DFT results

Formula, Symmetry, System, experiment, Functional, Remark, Computed band gap [eV]
Ca2Ta2O7, "Fd-3m, No. 227", -4.5% axial strain along [111] at fixed cross-section, -, HSE06 hybrid DFT, -, 3.72
Cd3SeTe2, "P-4m2, No. 115", -, -, r2SCANh, -, 1.46
wurtzite CdO, -, -, "CdO (Fm-3m): optical gap = 2.1 eV (mostly optical data, may exceed electronic gap)", HSE06 hybrid DFT, -, 1.10
1T-PtS2, -, "biaxial ε_∥ = -1.5%, (10-10) plane", unstrained PtS2 (P-3m1): band gap = 0.95 eV, GFN1-xTB (tight binding), -, 0.00
P, "Amm2, No. 38", "biaxial ε_∥ = +2%, (001) plane", "unstrained P (black phosphorus, Cmce): band gap = 0.3 eV (direct)", r2SCAN+D3(BJ), -, 1.12
CdZn3Hg2S5Se, "Cm, No. 8", -, -, r2SCANh+SOC, -, 1.42
TiSn2S3Se3, "P3m1, No. 156", -, -, evGW@r2SCAN, -, 1.30
CaBeF4, "I4_1/a, No. 88", -, -, DFT (PBEsol), -, 8.04
InS, "Pnnm, No. 58", -, "band gap = 1.9 eV (single crystal, 300 K, optical measurements)", r2SCAN meta-GGA, -, 1.81
Cs2SeN2, "R-3m, No. 166", -, -, BEEF-vdW, -, 1.08
PdSb2, "Pnnm, No. 58", -, "PdSb2 (Pa-3): band gap = 0 eV (a metal, no gap)", SCAN, -, 0.00
InGaB2N4, "Amm2, No. 38", -, -, HSE06 hybrid DFT, -, 3.21
Ti3Mo2Pd, P4/mmm, -, -, HSE06 hybrid DFT, -, 0.00
TiRhPdAg, "Pmmm, No. 47", constrained to the ZrRhPdAg lattice, -, HSE12, -, 0.00
TaZr2Mn, "Immm, No. 71", constrained to the TaNb2Mn lattice, -, DFT-LDA, -, 0.00
CsCO3, R-3c, -, -, HSE06 hybrid DFT, -, 0.00
CaCuAs, "P6_3/mmc, No. 194", -, -, HSE12s, doubtful, 0.67
SrPd2As2, "Fmmm, No. 69", -, "SrPd2As2 (I4/mmm): band gap = 0 eV (a metal, no gap)", DFT-LDA, -, 0.00
Zn2STe, "P-4m2, No. 115", "ε_[001] = -0.8%, uniaxial", unstrained ZnS0.5Te0.5 (alloy): band gap = 2.36 eV, HSE06 hybrid DFT, -, 1.94
Zr8Pd, "I4/mmm, No. 139", constrained to the Ta8Pd lattice, -, HISS, -, 0.00
chalcostibite CuSbS2, Pnma, -0.5% biaxial strain in the (001) plane, unstrained CuSbS2 (Pnma): band gap = 1.5 eV (approximate), r2SCAN0, -, 2.47
ZrGeO4, "Cmmm, No. 65", -, -, revM11, -, 8.88
CoNi2Al3, "P4/mmm, No. 123", -, -, WC, -, 0.00
NaAlO2, "I-42d, No. 122", -, -, HISS, -, 6.94